DFT results

crystal; symmetry; observed; theory; result
BaCO3; R3m; BaCO3 (Pnma): volume = 15.23 Å³/atom (298 K, diffraction); rev-vdW-DF2; average volume per atom 14.6 Å³/atom
Lu2Cu2S2TeSe; Cm; -; GAM; ΔEf -0.80 eV atom⁻¹